DFT results

crystal & space group & system & theory & remark & result & lab value \\
\hline
barium lanthanum manganese hydride BaLaMnH$_{6}$ & No. 216 & - & DFT (r2SCAN) & - & density 5.14 g/cm³; decomposition energy (negative if stable) 48 meV/atom; E$_{coh}$ per atom 3.08 eV/atom & - \\
annealed Ga-doped Ge (Ga content 10^20.45 cm⁻³, growth temperature 600 °C, hydrogen pressure during growth 10^−4 bar, annealing temperature 600 °C) & - & - & VASP (PBEsol with hybrid band edges) & - & common logarithm of the number of holes per cubic centimeter 20.45; acceptor depth 0.00817 eV & - \\
Pa-Al compound PaAl$_{4}$ & No. 139 & - & BEEF-vdW & - & V/N 19 Å³ per atom & - \\
TiS (titanium monosulfide) & No. 194 & (10-11) facet & DFT-PBE & - & work function Φ 2.9 eV & - \\
ZIF-type Zn MOF with linker position 2 occupied by Cl and both 4 and 5 by H & - & - & PBE perturbation theory & - & refr. index 1.356 & - \\
Cu2 Se3 Si1 & No. 9 & - & hybrid DFT (HSE06) & - & calculated band gap 1.4 eV & - \\
K2HfCl6 & Fm-3m & - & evGW0 & - & calculated band gap 7.4 eV & - \\
Rb-Li-Bi compound Rb$_{2}$LiBi & No. 194 & - & HSE06+D3 & - & calculated band gap 0.7 eV & - \\
As1 Hg1 In1 Se1 & No. 160 & (01-18) facet & DFT-PBE & - & specific surface energy 0.3 J/m2 & - \\
potassium beryllium phosphide KBe$_{4}$P$_{3}$ & No. 123 & - & r2SCAN+rVV10 & - & density 2.25 g/cm³; decomposition energy (negative if stable) -48 meV/atom; E$_{coh}$ per atom 3.86 eV/atom & - \\
Li$_{2}$ZrN$_{2}$ (lithium zirconium nitride) & No. 164 & - & DFT (r2SCAN) & - & compression modulus 143 GPa & - \\
hexagonal ThRb$_{2}$F$_{6}$ & #189 & element: F, temperature: 800, vacancies: 0 & PET-MAD, by classical dynamics & - & F diffusion activation energy E$_{a}$ (defect-free crystal, universal MLIP MD) 0.25 eV & - \\
simmonsite Na$_{2}$LiAlF$_{6}$ & - & - & DFT (r2SCAN) & - & V/N 10 Å³ per atom & volume = 10.63 Å³/atom (293 K, diffraction) \\
tetragonal Fe$_{2}$CeSi$_{2}$ & #139 & - & DFT (r2SCAN) & - & E$_{f}$ -0.5 eV/atom & - \\
Th-Ni compound ThNi & No. 62 & - & DFT-PBE & - & net magnetization 0.0 μB/atom & - \\
Na-Hf-Pt-Pb compound NaHf$_{4}$PtPb$_{2}$ & No. 140 & (110) facet & DFT (r2SCAN) & - & specific surface energy 0.7 J/m2 & - \\
zirconium nickel phosphide ZrNiP & No. 194 & - & DFT (r2SCAN) & - & net magnetization 0.0 μB/atom & - \\
Ir$_{3}$Au/Ru(0001) under −1% strain at 170 °C and 10000 Pa & - & - & RPBE & counted from water less hydrogen & energy of O* 0.81 eV & - \\
SmPt2B2C & I4/mmm & compare: mixture & RPBE & 4f levels left out & V$_{0}$ (RPBE) 13.45 Å³ per atom; RPBE enthalpy of formation ΔH$_{f}$ at 0 K -0.607 eV/atom & - \\
cesium actinium telluride CsAc$_{2}$Te$_{3}$ & No. 164 & - & DFT (r2SCAN) & - & V/N 43 Å³ per atom & - \\
LaH$_{2}$ (lanthanum dihydride) & No. 164 & - & r2SCAN+rVV10 & - & net magnetization 0.2 μB/atom & - \\
ZrNCl (zirconium nitride chloride) & No. 166 & - & r2SCAN+D4 & - & net magnetization 0.0 μB/atom & - \\
rhombohedral RhCu$_{3}$Cl$_{6}$ & #148 & - & DFT (r2SCAN) & - & net magnetization 0.0 μB/atom & - \\
Cu3Au-type Ir$_{3}$V at V richness 0.89 & - & - & PBE surface energies in the Wulff construction & - & proportion of {100} facets 13.8 %; area fraction of the dominant facets 55.5 % & - \\